LiIrIn<sub>2</sub> (Fm-3m, #225) by PET-OMat-S (machine-learned potential) -> volume 18 Å³ per atom [expt.: volume = 16.88 Å³/atom (diffraction)]
HfZrCN (P4/mmm, #123), at 3 GPa by PET-MAD-S 1.6 (machine-learned potential) -> volume 12 Å³ per atom
NiCuAl (P3m1, #156), ε<sub>biax</sub> = +2.4% in the (10-10) plane by PET-OMAD-S (machine-learned potential) -> volume 12 Å³ per atom
niobium(V) oxychloride (P4<sub>2</sub>/mnm, #136), ε<sub>biax</sub> = -1.2% in the (001) plane by PET-OMAD-S+D3(BJ) (machine-learned potential) -> volume 21 Å³ per atom [expt.: unstrained NbOCl3 (P42/mnm): volume = 23.40 Å³/atom (diffraction)]
ordered In<sub>0.25</sub>Ga<sub>0.25</sub>Al<sub>0.5</sub>N (Cm, #8), ε<sub>biax</sub> = +2% in the (001) plane by DFT (PBEsol) -> volume 12 Å³ per atom
PrMn<sub>6</sub>In<sub>2</sub>Sn<sub>4</sub> (P6/mmm, #191) by DFT (PBE) -> volume 19 Å³ per atom
Lu5Ni19B6 (P6/mmm) by DFT (PBE) -> volume 12 Å³ per atom [expt.: volume = 12.10 Å³/atom (diffraction)]
ZrTaNb2N4 (P2/m), at 2.5 GPa by LAK -> volume 11 Å³ per atom
lithium indium ditelluride (P-4m2, #115) by DFT (PBE) -> volume 34 Å³ per atom
CoNi<sub>2</sub>Si<sub>6</sub> (Cmcm, #63) by GFN1-xTB (tight binding) (remark: doubtful: it relaxed to a cell whose proportions differ from the given one's by over 8%) -> volume 15 Å³ per atom
sodium lanthanum titanate (Fm-3m, #225) by DFT (r2SCAN) -> volume 12 Å³ per atom
Pb<sub>2</sub>HfSnO<sub>6</sub> (Pmm2, #25), ε<sub>biax</sub> = -1% in the (010) plane by DFT (r2SCAN) -> volume 14 Å³ per atom
CuSnSb<sub>2</sub> (R3m, #160) by DFT (LDA) -> volume 28 Å³ per atom
elemental sodium (I4/mmm, #139) by DFT (PBEsol) -> volume 36 Å³ per atom [expt.: Na (Im-3m): volume = 37.98 Å³/atom (78 K, diffraction)]
ordered CoGe<sub>0.5</sub>Si<sub>0.5</sub> (P2<sub>1</sub>, #4), ε<sub>biax</sub> = +3% in the (001) plane by PET-OMAD-S+D3(BJ) (machine-learned potential) -> volume 11 Å³ per atom
ZnSiO3 (C2/m), +1% uniaxial strain along [010] by PET-MAD-S 1.6+D3(BJ) (machine-learned potential) -> volume 9 Å³ per atom [expt.: unstrained ZnSiO3 (C2/c): volume = 11.05 Å³/atom (diffraction)]